First-principles data

With r2SCAN+rVV10, harmonic, we obtain for tetragonal Hg2Cd2ZnTe5 (space group I-4m2) a lowest zone-centre optical mode frequency calculated with r2SCAN (negative if imaginary) of 14 1/cm, a highest zone-centre mode frequency from r²SCAN, neglecting LO–TO splitting of 175 1/cm, a lowest phonon frequency at cell-doubling wave vectors from r2SCAN (negative values denote imaginary modes) of 13 1/cm and an upper limit of the r2SCAN phonon spectrum of 181 1/cm.
With hybrid DFT (HSE06), we obtain for monoclinic Ca2(C2O4)Cl2·2H2O (space group C2/m) a theoretical min. direct gap of 5.37 eV.
Calculations on ZnSc6S4 (space group Cmcm) with DFT (r2SCAN) yield a magnetic moment of 0.0 Bohr magnetons per atom.
With DFT (r2SCAN), we obtain for Zr5Ti7O24 (space group Pc) a hole polaron level depth (ε_pol − E_VBM) of 1.55 eV, a hole self-trapping energy of 0.58 eV and an O-centered hole polaron level depth of 1.55 eV.
With r2SCANh, we obtain for triclinic Ag16Zn8MoSi7O32 (space group P1) a ρ of 5.96 g/cm³ and a signed distance to the hull of all other phases (positive above) of 61 meV atom⁻¹.
With DFT (r2SCAN), we obtain for hexagonal Ca5Ir19P12 (space group P-62m) a ρ of 12.88 g/cm³, a signed distance to the hull of all other phases (positive above) of -10 meV atom⁻¹, an E_coh of 5.98 eV/atom and a density of states at the Fermi level of 0.34 per eV per atom.
With hybrid DFT (HSE06), we obtain for tetragonal Ga2BiP (space group I-42d) a theoretical E_g of 0.6 eV.
With hybrid DFT (HSE06), we obtain for monoclinic SmAlGe2O7 (space group P21/c) (remark: 4f moments left out) a magnetic moment of 0.0 Bohr magnetons per atom.
Calculations on Bi3NbO7 (space group C2221) with DFT (r2SCAN) yield a r2SCAN electronic dielectric constant of 6.34.
With r2SCAN+U, we obtain for interstitial Co in La9Ni5O19 (space group Fmm2) a volume occupied by a single inserted Co atom of 1.9 Å3 and a net spin moment change of the simulation cell after inserting one cobalt atom of 5 Bohr magnetons.
With DFT (r2SCAN), we obtain for cubic BaIn (space group Pm-3m) a cell volume per atom of 39 Å³ per atom.
With r2SCAN+U, we obtain for the (110) surface of tetragonal NiTa2O6 (space group P42/mnm) an E_surf of 1.1 J m-2.
With DFT (r2SCAN), we obtain for orthorhombic Rb3AgPb4 (space group Pmmn) a ρ of 5.91 g/cm³, a signed distance to the hull of all other phases (positive above) of -10 meV atom⁻¹ and an E_coh of 2.35 eV/atom.
With DFT (r2SCAN), we obtain for Sr2CdTeO6 (space group P21/c) a bulk elastic modulus of 129 GPa.
As measured, CsGdSiS4 (P212121) has a volume of 27.00 Å³/atom (diffraction). With DFT (r2SCAN), we obtain for CsGdSiS4 (space group P212121) a cell volume per atom of 28 Å³ per atom.
Calculations on half-Heusler LiMgAs with r2SCAN+rVV10 yield a theoretical E_g of 1.7 eV.
Calculations on the (210) surface of A15 Nb3Al with DFT (r2SCAN) yield an E_surf of 2.2 J m-2.
With hybrid DFT (HSE06), we obtain for monoclinic ErTa3O9 (space group P21/m) (remark: 4f levels left out) a theoretical E_g of 5.0 eV.
Experimentally, CaTiO3 (Pnma) has a volume of 11.18 Å³/atom (298 K, diffraction). Calculations on orthorhombic CaTiO3 (space group Pnma) with r2SCAN+rVV10 yield a cell volume per atom of 11 Å³ per atom.
With DFT (r2SCAN), we obtain for thortveitite-type Zn2V2O7 a Wulff shape elongation of 1.25, a degree of flatness of the equilibrium particle shape of 1.07, a surface area fraction of the dominant form on the equilibrium crystal shape of 41 %, an average surface energy γ_avg of the Wulff particle of 0.529 J m-2, a 5 nm particle formation energy of -2.168 eV/atom and a particle sphericity from the Wulff construction of 0.89.
Calculations on cubic TiO2 (space group Fd-3m) with a search for hops corrected in HSE06 (with a learned potential, which alone relaxed some or all structures) yield a HSE06 diffusion barrier for interstitial copper along the most favourable path of 0.522 eV.
Calculations on tetragonal Ag2GaBSe4 (space group I-4) with HSEsol yield a theoretical min. direct gap of 1.96 eV, a theoretical SOC-corrected band gap of 1.90 eV, a ρ of 5.97 g/cm³ and a signed distance to the hull of all other phases (positive above) of 11 meV atom⁻¹.
When Y2Si2O7 (P21/m) is measured, the volume is 12.79 Å³/atom (diffraction). With DFT (r2SCAN), we obtain for monoclinic Y2Si2O7 (space group P21/m) a cell volume per atom of 13 Å³ per atom.
With DFT (r2SCAN), we obtain for orthorhombic Co3OsO8 (space group Immm) an elastic shear modulus of 137 GPa and a Young's modulus of elasticity of 352 GPa.